antiperovskite Sr3SnO | B1WC | cell volume per atom 26 Å³/atom
HfAg2 (P6/mmm) | N12 | cell volume per atom 18 Å³/atom
MgHgZnSe3 (P3m1) | DFT (LDA) | cell volume per atom 25 Å³/atom
L12 TiNi3 | WC | cell volume per atom 11 Å³/atom; vs expt.: TiNi3 (P63/mmc): volume = 11.67 Å³/atom (diffraction)